Computed values

[DFT-r2SCAN] ZrIrBi [F-43m]: volume = 22.3 Å³/atom
[TASK] Sr3PBr3 [Pm-3m]: calculated band gap = 2.81 eV
[DFT-HSE06] ZrGa2Si [P4/mmm]: lowest optical phonon at the zone centre (negative if imaginary) = -121.7 cm⁻¹
[DFT-HSE06] TiNbGaAl [Pmmm], +2% biaxial strain in the (100) plane: calculated band gap = 0.00 eV
[DFT (LDA)] YPt2Li [I4/mmm]: density of states within about 0.2 eV of the Fermi level = 0.418 states/eV per atom, mean Fermi velocity = 6.047 10⁵ m/s
[DFT-HSE06] HfO2 (hafnium oxide) [Pmn21]: calculated band gap = 5.47 eV [lab value: HfO2 (monoclinic, P21/c): band gap 5.31 eV (powder, 300 K, diffuse reflectance)]
[DFT-HSE06] Li4BaSb2 [R-3m] (remark: without LO-TO splitting): highest zone-center phonon = 370 cm-1
[SCAN+rVV10] TaNb [P21/m]: volume = 17.6 Å³/atom